According to hybrid DFT (HSE06), the (0001) surface plane of ecandrewsite (zinc metatitanate) (9.2 Å film) has a theoretical minimum direct band gap of 4.986 eV. Measurements on bulk ZnTiO3 (R-3) find a band gap of 3.1 eV.
At the DFT-LDA level, the (11-20) surface plane of Li2ZrMoO6 (space group R-3, No. 148) (5.1 Å film) shows a theoretical minimum direct band gap of 3.452 eV.
According to HSE06@PBE, diaspore (HAlO2) (space group Pnma) has a theoretical minimum direct band gap of 7.876 eV.
According to hybrid DFT (HSE06), the (001) surface of rock-salt RbCl (space group Fm-3m) (16.4 Å film) has a theoretical minimum direct band gap of 6.007 eV. In experiments on bulk RbCl (NaCl type, Fm-3m), the band gap is 8.2 eV.
According to HSE06@PBE, the (111) surface plane of cesium hexachlorogermanate (space group Fm-3m, No. 225) (22.8 Å film) has a theoretical minimum direct band gap of 3.439 eV.
At the DFT (PBE) level, the (10-10) surface plane of 4H-silicon carbide (space group P6_3mc, No. 186) (8.0 Å film, hydrogen-capped) shows a theoretical minimum direct band gap of 2.744 eV. Measurements on bulk SiC (cubic, F-43m) find a smallest direct gap of 6.0 eV (300 K).
According to PBE0@PBE, the (11-20) surface plane of Ga3PAs2 (space group P3m1, No. 156) (3.9 Å film) has a theoretical minimum direct band gap of 3.235 eV.
At the DFT (PBE) level, the (11-20) surface plane of Cd3Hg2S4Se (space group R3m, No. 160) (6.4 Å film) shows a theoretical minimum direct band gap of 1.272 eV.
According to DFT (PBE), BiCuSeO (space group P4/nmm, No. 129) has a theoretical minimum direct band gap of 0.312 eV.
According to PBEsol+D3(BJ), an ultrathin sheet of H4MgCdO4 (space group C2/m, No. 12) (1 layer) has a theoretical minimum direct band gap of 2.979 eV.
At the HSE06@PBE level, the (11-20) surface plane of HgMg3S2Se2 (space group P3m1, No. 156) (4.1 Å film) shows a theoretical minimum direct band gap of 3.508 eV.
At the rSCAN level, diamond (carbon) shows a theoretical minimum direct band gap of 5.828 eV. When it is measured, the smallest direct gap is 7.3 eV (diamond, 298 K).
At the HSE06@PBE level, the (11-20) surface plane of InAlN2 (space group P3m1, No. 156) (10.0 Å film) shows a theoretical minimum direct band gap of 1.957 eV. When Al0.5In0.5N (alloy, wurtzite, P63mc) is measured, the optical gap is 2.56 eV (film, sputtered on sapphire, degenerate n-type 10^20-10^21 cm-3, Burstein-Moss shifted).
At the optB88-vdW level, WMoSe4 (space group Pmma, No. 51) shows a theoretical minimum direct band gap of 1.081 eV. When WMoSe4 (alloy, P63/mmc) is measured, the smallest direct gap is 1.6 eV (80 K, reflectance).
At the hybrid DFT (HSE06) level, CdO (space group Fm-3m) shows a theoretical minimum direct band gap of 2.312 eV. As measured, it has a smallest direct gap of 2.3 eV (approximate).
According to r2SCAN+rVV10, the (110) surface plane of thortveitite-type yttrium disilicate (10.7 Å film) has a theoretical minimum direct band gap of 4.806 eV.